Calculated properties

crystal  space group  system  experiment  functional  remark  result
Y3Ge5  P-62c  Ca_Y, 1 in every 12 substituted  -  HSE  -  N(E) within ~0.4 eV of E_F 0.274 states/eV per atom
2H-WTe2  P63/mmc  Ge substituting for Te, 1 in 16  -  PET-OMat-S (machine-learned potential)  doubtful: it includes the strain energy of another functional's geometry  ΔE_sub 1.86 eV
YSc4  C2/m  Y_Sc (q = 0), 30-atom cell, Y-rich growth conditions  -  LDA  doubtful: it includes the strain energy of another functional's geometry  formation energy -0.07 eV
La3Pd (100)  Pnma  slab thickness = 7.2 Å  -  r²SCAN  -  vacuum work function 2.85 eV
PtVMoSe6  Cm  sheet, 1 layer  -  rVV10  -  ΔE_f -0.34 eV per atom
Nb2Pd9Bi  P4/mmm  W_Nb, 1 in every 4 substituted  -  WC  doubtful: it includes the strain energy of another functional's geometry  ΔE_sub 1.85 eV
orthorhombic magnesium germanium nitride  Pna2_1  -  MgGeN2 (Pna21): band gap 4.28 eV (film, optical transmittance)  DD-r2SCANH  -  computed width of the largest electronic gap close to E_F 4.786 eV; computed occupied-unoccupied gap 4.786 eV
MgZn5S5Se  Cm  S_i (q = 0), 36-atom supercell, referenced to the pure elements  -  MACE-MPA-0 (machine-learned potential)  -  formation energy 1.73 eV
CaPS3  R-3  sheet, 1 layer  -  HISS  -  valence band maximum below the vacuum level 7.99 eV
Zr8C4O  P-4m2  neutral O interstitial, 26-atom cell  -  LDA  -  N(E) within ~0.4 eV of E_F 0.515 states/eV per atom
Sc4ZrAg3  P4/mmm  v_Ag (q = 0) (14-fold site), 32-atom supercell, referenced to the pure elements  -  HSE  doubtful: it includes the strain energy of another functional's geometry  formation energy 1.50 eV
Sc4Zr5 (110)  I4/mmm  slab thickness = 20.2 Å  -  r²SCAN  -  γ_surf 1.19 J/m2